At the HSEsol level, Ba2CdAs2 [Cmc21] shows a calculated band gap of 1.02 eV.
At the r2SCAN+rVV10 level, BeTi<sub>2</sub>N<sub>3</sub> (beryllium titanium nitride) [R3m] shows a V/N of 9.0 Å³/atom.
At the GW (G0W0@r2SCAN) level, β-Na<sub>2</sub>S<sub>2</sub> [P6<sub>3</sub>/mmc] shows a calculated band gap of 3.46 eV.
As measured, CsCdF3 (Pm-3m) has a shear modulus of 28.5 GPa (single crystal). At the DFT (r2SCAN) level, cubic perovskite caesium cadmium fluoride shows a rigidity modulus of 28 GPa and an elastic modulus of 75 GPa.
In experiments on FeVO4 (P-1), the ordered moment is 4.51 μB (for Fe, the largest of three sites, along the ellipse's major axis, at 2 K, by neutron diffraction). At the DFT (PBE) level, FeVO4 [Cmcm] shows a maximum local magnetic moment of 3.61 μ_B, a net magnetization of 0.00 T and a FM stabilisation energy against the most favourable competing order of -112 meV per magnetic atom.
In the lab, FeSi2 (P4/mmm) shows a density of 4.75 g/cm³ (tetragonal). According to r2SCAN+rVV10, FeSi2 [P4/mmm] has a mass density of 5.09 g/cm³, an E<sub>coh</sub> of 5.09 eV per atom and an electronic density of states at the Fermi level N(E<sub>F</sub>) of 0.299 per eV per atom.
According to r2SCAN+U, SrGdCrO<sub>4</sub> (strontium gadolinium chromium oxide) [C2/m] has an enthalpy of formation of -3.14 eV per atom.
In experiments on NaCN (Fm-3m), the formation enthalpy is -22.47 kcal/mol (298 K). According to r2SCAN+rVV10, NaCN [Imm2] has an enthalpy of formation of -0.30 eV per atom.